MACE-MPA-0 (machine-learned potential) gives TiAlO3 (space group R3c, No. 161) a VRH shear modulus G of 81.18 GPa, a Hill-averaged Young's modulus of 214.2 GPa, a highest zone-center phonon frequency of the computed cell of 678.2 1/cm, an excess enthalpy over a mechanical mixture of R-3c Al2O3 and R-3c Ti2O3 of 116.2 meV atom⁻¹, a polycrystalline Poisson's ratio ν (Hill average) of 0.319 and a polycrystalline longitudinal sound velocity of 8.488 km s⁻¹. MACE-MPA-0 (machine-learned potential) predicts that α-lithium aluminium oxide (space group R-3m, No. 166) has a VRH shear modulus G of 105.6 GPa, a Hill-averaged Young's modulus of 259.2 GPa, an elastic stiffness c11 of 417.2 GPa, an elastic stiffness c12 of 108.3 GPa, an elastic stiffness c13 of 36.32 GPa and an elastic stiffness c33 of 276.8 GPa. CHGNet 0.3.0 (machine-learned potential) gives zinc-blende AlP (space group F-43m) a VRH shear modulus G of 7.32 GPa, a Hill-averaged Young's modulus of 21.42 GPa, an elastic stiffness c11 of 101.6 GPa, an elastic stiffness c12 of 89.71 GPa, an elastic stiffness c44 of 8.42 GPa and a polycrystalline Poisson's ratio ν (Hill average) of 0.462. DFT-PBEsol predicts that CsLuS2 (space group R-3m, No. 166) has a VRH shear modulus G of 29.81 GPa, a Hill-averaged Young's modulus of 73.95 GPa, an elastic stiffness c11 of 87.86 GPa, an elastic stiffness c12 of 22.98 GPa, an elastic stiffness c13 of 26.57 GPa and an elastic stiffness c33 of 100.8 GPa. PET-OMAD-S (machine-learned potential) predicts that Nb3V3As2 (space group R32, No. 155) has a VRH shear modulus G of 84.98 GPa, a Hill-averaged Young's modulus of 219.2 GPa, a highest zone-center phonon frequency of the computed cell of 270.5 1/cm and an excess enthalpy over a mechanical mixture of Pm-3n V3As and Pm-3n Nb3As of 54.15 meV atom⁻¹. DFT-PBEsol gives elemental silicon (Si) a VRH shear modulus G of 61.62 GPa, a Hill-averaged Young's modulus of 151.6 GPa, an elastic stiffness c11 of 156.4 GPa, an elastic stiffness c12 of 62.44 GPa, an elastic stiffness c44 of 73.85 GPa and a polycrystalline Poisson's ratio ν (Hill average) of 0.231. In experiments on it, the shear modulus is 63.7 GPa (diamond cubic, 300 K, square root of c44(c11-c12)/2 from single-crystal constants), the Young's modulus is 160 GPa (diamond), the C11 is 166 GPa (diamond, ultrasonic wave propagation), the C12 is 63.9 GPa (diamond, 300 K), the C44 is 79 GPa (A4 (diamond), single crystal) and the Poisson's ratio is 0.22 (polycrystal, polysilicon). DFT-PBEsol predicts that N-phase sodium metaniobate has a VRH shear modulus G of 54.25 GPa, a Hill-averaged Young's modulus of 141.0 GPa, an elastic stiffness c11 of 213.5 GPa, an elastic stiffness c12 of 76.10 GPa, an elastic stiffness c13 of 69.16 GPa and an elastic stiffness c33 of 201.9 GPa. DFT (LDA) predicts that zinc-blende SiGe has a VRH shear modulus G of 59.17 GPa, a Hill-averaged Young's modulus of 143.6 GPa, an elastic stiffness c11 of 141.4 GPa, an elastic stiffness c12 of 54.36 GPa, an elastic stiffness c44 of 72.66 GPa and a polycrystalline Poisson's ratio ν (Hill average) of 0.213. DFT-PBE gives TaNbTe8 (space group P422, No. 89) a VRH shear modulus G of 19.11 GPa, a Hill-averaged Young's modulus of 47.85 GPa, a polycrystalline Poisson's ratio ν (Hill average) of 0.252, a polycrystalline longitudinal sound velocity of 2.886 km s⁻¹, a shear sound speed (polycrystalline) of 1.662 km s⁻¹ and an elastic Debye temperature θ_D of 174.8 K. PET-OMat-S (machine-learned potential) predicts that Ti2NbCN2 (space group P-3m1) has a VRH shear modulus G of 148.2 GPa, a Hill-averaged Young's modulus of 374.3 GPa, an elastic stiffness c11 of 454.4 GPa, an elastic stiffness c12 of 140.5 GPa, an elastic stiffness c13 of 188.7 GPa and an elastic stiffness c33 of 426.1 GPa. PET-OMat-S (machine-learned potential) predicts that SnSb2S2Te2 (space group R-3m) has a VRH shear modulus G of 16.07 GPa, a Hill-averaged Young's modulus of 43.57 GPa, an elastic stiffness c11 of 71.06 GPa, an elastic stiffness c12 of 40.51 GPa, an elastic stiffness c13 of 38.61 GPa and an elastic stiffness c33 of 73.83 GPa. DFT (LDA) gives Sn3PbSe4 (space group Pm-3m, No. 221) a VRH shear modulus G of 32.64 GPa, a Hill-averaged Young's modulus of 83.36 GPa, an elastic stiffness c11 of 157.5 GPa, an elastic stiffness c12 of 14.63 GPa, an elastic stiffness c44 of 18.12 GPa and a polycrystalline Poisson's ratio ν (Hill average) of 0.277.